Compound & Space group & System & Theory & Cell volume per atom [Å^3/atom] & measured \\
\hline
LiScS2 & No. 166 & at 2 gigapascals & PET-OMat-S (machine-learned potential) & 17 & - \\
NaCl-type yttrium arsenide & - & - & r2SCAN meta-GGA & 25 & volume = 24.21 Å³/atom (diffraction) \\
Hf2ZrTiN4 & I-4m2 & - & DFT (PBEsol) & 11 & - \\
zinc germanium nitride & No. 166 & - & PBE+D3(BJ) & 10 & ZnGeN2 (Pna21): volume = 11.40 Å³/atom (diffraction) \\
cubic strontium chloride & - & - & PET-MAD-S 1.6 (machine-learned potential) & 28 & volume = 28.30 Å³/atom (diffraction) \\
ZrHf2C3 & Immm & - & PET-OMAD-S (machine-learned potential) & 12 & - \\
rhombohedral molybdenum diboride & - & (0001) plane strained biaxially by +1.5% & r2SCAN meta-GGA & 9 & unstrained MoB2 (P6/mmm): volume = 8.14 Å³/atom (diffraction) \\
hexagonal indium nitride & - & (0001) plane strained biaxially by -1.5% & PET-MAD-S 1.6 (machine-learned potential) & 15 & unstrained InN (P63mc): volume = 15.39 Å³/atom (diffraction) \\
stishovite (silica) & - & at 7.5 gigapascals & non-SCC DFTB (tight binding) & 7 & SiO2 (P42/mnm) at ambient pressure: volume = 7.75 Å³/atom (diffraction) \\
breithauptite (NiSb) & P63/mmc & - & SevenNet-l3i5 (machine-learned potential) & 18 & volume = 17.22 Å³/atom (diffraction) \\
zinc blende indium phosphide & - & - & PET-MAD-S 1.6 (machine-learned potential) & 26 & volume = 25.03 Å³/atom (diffraction) \\
tiemannite (mercury selenide) & - & at 4 gigapascals & r2SCAN meta-GGA & 28 & HgSe (F-43m) at ambient pressure: volume = 28.15 Å³/atom (diffraction) \\
δ-titanium hydride & - & - & DFT (PBEsol) & 7 & volume = 7.25 Å³/atom (diffraction) \\
WGeC2 & No. 115 & - & DFT (PBE) & 13 & - \\
wurtzite zinc oxide & - & at 4 gigapascals & DFT (PBEsol) & 12 & ZnO (P63mc) at ambient pressure: volume = 11.90 Å³/atom (293 K, diffraction) \\
HfNi2Si2 & No. 139 & - & PET-OMAD-S (machine-learned potential) & 13 & - \\
Rh2P & Fm-3m & - & r2SCAN meta-GGA & 14 & volume = 13.90 Å³/atom (diffraction) \\
MgLi2In & Fm-3m & - & r2SCAN meta-GGA & 19 & - \\
Al2AsSb & No. 115 & (001) plane strained biaxially by +1.5% & r2SCAN meta-GGA & 26 & - \\
LiAgIn2Te4 & No. 82 & - & DFT-LDA & 31 & - \\
PbGeO4 & No. 109 & - & PET-OMAD-S (machine-learned potential) & 12 & - \\
rock salt niobium carbide & No. 225 & - & DFT (PBE) & 11 & volume = 11.16 Å³/atom (diffraction) \\
wurtzite SiGe & - & (0001) plane strained biaxially by -0.8% & r2SCAN meta-GGA & 21 & - \\
WMoGeSi3 & P4mm & - & DFT (PBE) & 14 & - \\